First-principles data

MACE-MPA-0+D3(BJ) (machine-learned potential) predicts that tetragonal MgSn₇O₈ in I4mm, #107 has a heat of formation of -1.61 eV per atom.
BLYP gives SrAgSCl in P4/nmm (remark: doubtful: it includes the strain energy of another functional's geometry) a heat of formation of -1.52 eV per atom.
DFT (PBE) predicts that RhO2 in I41/amd has a heat of formation of -0.56 eV per atom. Measurements on RhO2 (P42/mnm) find a formation enthalpy of -244.9 kJ/mol (powder, 298.15 K, solid-state EMF cell).
DFT (PBEsol) gives SnGeSeTe in Amm2 a heat of formation of -0.24 eV per atom.